Simulation summary

Compound; Space group; Case; Theory; Calculated minimum direct band gap [eV]; experiment
CdCl6Si; R3; 2D form, 2 layers; HSE06; 5.151; -
GeBiSbTe4; P2/m; sheet, 2 layers; LDA; 0.522; bulk GeBiSbTe4 (trigonal, R-3m): band gap 0.2 eV
(010)-oriented AsIn4P2Sb surface; Cm; 6.6 Å film; r²SCAN; 1.019; -
(100)-oriented zirconium orthosilicate surface; I-4m2; 7.4 Å film; r²SCAN; 4.021; -
γ-gallium(II) selenide; -; 2D form, 1 layer; PBE+D3(BJ); 2.164; GaSe (R3m): band gap 2.3 eV (film, doped, 3 layers, 77 K, Scanning tunnelling spectroscopy)
2H-SSeW; -; 2D form, 1 layer; PBE; 1.725; SSeW (alloy, P63/mmc): optical gap 1.77 eV (1 layer, micro-photoluminescence peak)
(110)-oriented B1 magnesium sulphide surface; -; 9.2 Å film; HSE06@PBE; 2.481; -
Ga2AlAs3; P3m1; (11-20) surface, 8.1 Å film; HSE06@PBE; 1.940; -
(100)-oriented Cd2SSe surface; Pmn21; 8.3 Å film; PBE; 1.800; -
AlGaN2; -; (11-20) surface slab, about 8 Å thick, with Sc for the outermost Ga; PBEsol; 2.326; -
(100)-oriented Al3As5Ga2 surface; Imm2; 6.1 Å film; PBE0@PBE; 1.831; -
α-quartz GeO2; P3221; (0001) surface, 9.6 Å film; PBE; 3.412; bulk GeO2 (hexagonal, quartz type, P3121): band gap 6.6 eV